r²SCAN gives Ni2GeSi in P2_1/m a shortest interatomic distance of 2.262 Å.

r²SCAN gives LiCrSSe in R3m a largest on-site spin moment of 3.108 μ_B.

PBE+D3(BJ) predicts that neutral Bi_Sb in BiSbSe3 in R3m (35-atom supercell at -0.5% equibiaxial strain parallel to (0001), pure elements as reservoirs) has an energy of formation of -0.34 eV.

GGA-PBE gives a (10-10) film of CdSe (roughly 8 Å in thickness, outermost Se sites occupied by Te) a calculated minimum direct energy gap of 0.991 eV.

HSE gives BAs in Fmm2 a calculated minimum direct energy gap of 1.076 eV. As measured, BAs (zinc blende, F-43m) has a smallest direct gap of 4.12 eV (300 K, spectroscopic ellipsometry).

GGA-PBE predicts that SrCo2As2(101) in I4/mmm (film thickness 11.3 Å) has a work function of 4.21 eV.

r2SCAN+rVV10 predicts that a sheet of mackinawite (FeS) in P4/nmm (3 ML) (remark: doubtful) has a work function of 5.00 eV.

GW (G0W0 from PBE) gives Li2AgNbS4 in P-42m a calculated bandgap energy of 3.85 eV.

GGA-PBEsol gives Zr2Ti2CrN5 in Immm an enthalpy of formation of -1.61 eV/atom.

r²SCAN gives Sr3AsBr3 in Pm-3m a mean atomic volume of 35.0 Å³/atom.

GGA-PBEsol gives Cd_Y (6-fold site) in Y4As2S3 in P-6m2 (substitution level 1/12) a ΔE_sub of 4.43 eV.

rigid-ion Morse (force field) predicts that Sr2ZrTiO6 in I4/m has a mean atomic volume of 13.1 Å³/atom.

LDA gives rutile SnO2 a mean atomic volume of 12.2 Å³/atom. Measurements on it find a volume of 11.92 Å³/atom (diffraction).

r²SCAN gives La substituting for Ba (5-fold site) in Ba5Al5Pb in P-6m2 (1 in 15) an electronic DOS in a window of about ±0.4 eV centered on the Fermi energy of 0.355 states/eV per atom.

GGA-PBEsol gives FeB-type TiSi in Pnma a lattice constant a of 6.457 Å, a b of 3.619 Å and a c lattice constant of 4.965 Å. Experimentally, TiSi (Pnma) has a = 6.55, b = 3.64, c = 4.99 Å (published cell of synthetic TiSi, on the paper's own axes).

r²SCAN predicts that the (100) surface of HfTi5N6 in C2/m (12.9 Å film) has a specific surface energy of 1.79 J/m^2.

HSE06@PBE gives neutral V_O (site 6 of 6) in La3YO6 in P3m1 (30-atom host supercell) a calculated widest DOS gap near the Fermi level EF of 3.775 eV and a calculated HOMO-LUMO gap of 1.373 eV.

PBE0@PBE predicts that neutral Cd_Zn in MgCd2ZnTe4 in P1 (32-atom host supercell) has a calculated widest DOS gap near the Fermi level EF of 2.488 eV and a calculated HOMO-LUMO gap of 2.488 eV.

vdW-DF-C09 gives IrNiSi2 in Pmn2_1 an electronic DOS in a window of about ±0.2 eV centered on the Fermi energy of 0.181 states/eV per atom.

GGA-PBEsol predicts that CoNi4Al3Si2 in Amm2 has an average nearest-neighbor distance around Si (CN = 8) of 2.415 Å.

PET-MAD-S 1.6 (machine-learned potential) gives thortveitite-type Cd2V2O7(110) (film thickness 16.6 Å) a specific surface energy of 0.55 J/m^2.

LDA gives W2Mo3(100) in C2/m (film thickness 19.4 Å) (remark: doubtful: it includes the strain energy of another functional's geometry) a specific surface energy of 3.39 J/m^2.

GGA-PBEsol predicts that Ga_Ge in CdGeO3 in R-3c (substitution level 1/8) has a ΔE_sub of 0.98 eV.

PBEsol+D3(BJ) gives KLiZnS2(100) in I-4m2 (film thickness 5.9 Å) a CBM depth below vacuum of 3.14 eV.

r²SCAN gives the (101) surface of YB2C2 in P4/mbm (5.8 Å film) (remark: doubtful: it includes the strain energy of another functional's geometry) a specific surface energy of 2.01 J/m^2.

GGA-PBEsol predicts that SnSi5C6 in Pm (remark: doubtful: it includes the strain energy of another functional's geometry) has an enthalpy of formation of -0.03 eV/atom.

GGA-PBE gives a neutral Sn-on-Ge antisite (site 6 of 6) in SnSi5Ge6 in P3m1 (36-atom cell, from the pure elements) an energy of formation of 0.34 eV.

HSE predicts that Ga2AlAsSb2(11-20) in P3m1 (film thickness 6.4 Å) has a CBM depth below vacuum of 4.54 eV.

r²SCAN gives Ga_Si (site 2 of 2) in hexagonal Pd2Si (16.7% Ga doping) a lattice constant a of 6.476 Å, a c lattice constant of 3.551 Å, a doped-site bond distance d_avg, averaged over the 9 nearest neighbours of 2.542 Å and a relative change in mean atomic volume of 1.230 %.

GGA-PBEsol gives In2NAs in P3m1 an electronic DOS in a window of about ±0.4 eV centered on the Fermi energy of 0.183 states/eV per atom.

SevenNet-0+D3(BJ) (machine-learned potential) predicts that Nb2O5 in Cm has an enthalpy of formation of -2.49 eV/atom. In experiments on Nb2O5 (phase not stated), the formation enthalpy is -1905 kJ/mol (298 K).

r²SCAN gives ZnSiN2(11-20) in R3m (film thickness 9.3 Å) a CBM depth below vacuum of 4.12 eV.